DFT (r2SCAN) run on BiK2Pt2 (Immm) finished: volume = 27.7 Å^3/atom
DFT (r2SCAN) run on BeFe2O4 (Fd-3m) finished: volume = 9.2 Å^3/atom
DFT (r2SCAN) run on Na2GeO3 (C2/m) finished: volume = 10.4 Å^3/atom [experimental value: Na2GeO3 (Cmc21): volume 13.83 Å³/atom (diffraction)]
DFT (PBE) run on Mn2P2U (Pnma) finished: volume = 15.3 Å^3/atom
DFT (r2SCAN) run on CaCu5-type Co5Y finished: volume = 13.7 Å^3/atom [experimental value: volume 14.02 Å³/atom (diffraction)]
r²SCAN+U run on MoO6Pb2Ta (C2/m) finished: volume = 13.4 Å^3/atom
DFT (PBE) run on BRe2W (Pnma) finished: volume = 12.8 Å^3/atom
DFT (r2SCAN) run on SrTi(BO3)2 (P63/m) finished: volume = 11.3 Å^3/atom
DFT (PBE) run on Ga6HfTa (Fm-3m), nonmagnetic calculation finished: volume = 16.9 Å^3/atom
r²SCAN+rVV10 run on GeNa2P2Se6 (C2/m) finished: volume = 25.8 Å^3/atom
r²SCAN+U run on InCrO3 (R3c) finished: volume = 11.0 Å^3/atom
DFT (PBEsol) run on B5CSc2Ti2 (P-3m1) finished: volume = 10.1 Å^3/atom
r²SCAN+rVV10 run on S6TlYZr (Pmmm) finished: volume = 23.0 Å^3/atom
r²SCAN+rVV10 run on NbI3 (Cc) finished: volume = 34.5 Å^3/atom
r²SCAN+rVV10 run on cubic double perovskite Cl6Cs2InK finished: volume = 32.0 Å^3/atom
DFT (r2SCAN) run on GeLuV (I4/mmm) finished: volume = 18.3 Å^3/atom